First-principles data

| Crystal | Space group | System | Method | Remark | Result | experiment |
|---|---|---|---|---|---|---|
| Cu3Au-type VPt$_{3}$ | - | -0.5% biaxial strain in the (111) plane | DFT (PBE) | doubtful | mean Fermi velocity 2.546 10⁵ m/s | - |
| HfZrTiO$_{6}$ | P3m1, #156 | - | r2SCAN meta-GGA | - | calculated smallest direct gap 2.367 eV | - |
| Cu$_{2}$ReBr$_{6}$ | - | 2D slab | DFT (PBE) | - | electron affinity 5.13 eV | - |
| FeCoMnNi | Pmmm, #47 | -2% uniaxial strain along [100] | revTPSS | - | magnetic moment 1.14 μB/atom | unstrained FeCoMnNi (fcc, Fm-3m): saturation moment per atom = 0.19 μB (as-cast, not at 0 K) |
| TaMoN$_{2}$ | P3m1, #156 | - | SevenNet-l3i5 (machine-learned potential) | - | shear modulus (Hill average) 119.3 GPa; Young's modulus (Hill average) 316.4 GPa; elastic constant C11 441.0 GPa; elastic constant C12 223.7 GPa; elastic constant C13 183.5 GPa; elastic constant C33 692.8 GPa | - |
| MnFe$_{3}$ | C2/m, #12 | +1.5% uniaxial strain along [100] | TPSS | - | density of states within about 0.2 eV of the Fermi level 1.636 states/eV per atom; mean Fermi velocity 2.916 10⁵ m/s | - |
| BaReO$_{3}$ | P6$_{3}$mc, #186 | on the lattice of SrReO3 | DFT (PBEsol) | - | calculated band gap 0.00 eV | - |
| VW3S2Se6 | Pm | - | r²SCAN+rVV10 | doubtful: it includes the strain energy of another functional's geometry | formation energy -0.71 eV/atom | - |
| Rb2Cu2SeTe | P4mm | - | HSE06 hybrid DFT | - | calculated smallest direct gap 1.427 eV | - |
| Pb3SnTi2O9 | Cm | -1% uniaxial strain along [010] | DFT-LDA | doubtful: the cell may not be fully relaxed | electron effective mass 1.20 m_e | - |
| SrTi$_{2}$ZrO$_{6}$ | P4/mmm, #123 | at 12 GPa | DFT (PBE) | - | density of states within about 0.2 eV of the Fermi level 0.447 states/eV per atom | - |
| cubic BTO | - | - | CHGNet 0.3.0 (machine-learned potential) | - | volume 13.2 Å³/atom | volume = 12.87 Å³/atom (diffraction) |